compound  space group  method  remark  result  experimental value
bismuthinite (Bi2S3)  -  BEEF-vdW  -  a 11.923 Å; b 4.049 Å; lattice constant c 11.331 Å  a = 11.322 Å (powder X-ray diffraction, on the paper's own axes)
geikielite (MgTiO3)  -  optB88-vdW  -  a 5.077 Å; lattice constant c 13.947 Å  a = 5.054, c = 13.905 Å (geikielite, powder, 298 K, after cooling from 890 C, X-ray diffraction)
Pb2NbO2(SeO3)2Cl  P2_1  r2SCAN meta-GGA  -  a 8.656 Å; b 5.429 Å; lattice constant c 10.803 Å; β angle 112.31 degrees  -
K2SiO3  P2_1/c  RPBE  it relaxed far from the starting structure  a 6.435 Å; b 13.703 Å; lattice constant c 16.269 Å; β angle 108.41 degrees  -